DFT results

Crystal; Space group; System; Functional; Remark; V/N [Å³ per atom]; experiment
ZrO₂ (zirconium oxide); P4₂/nmc; +1.2% uniaxial strain parallel to [110]; rigid-ion Morse (force field); doubtful; 11.1; unstrained ZrO2 (P42/nmc): volume 11.13 Å³/atom (diffraction)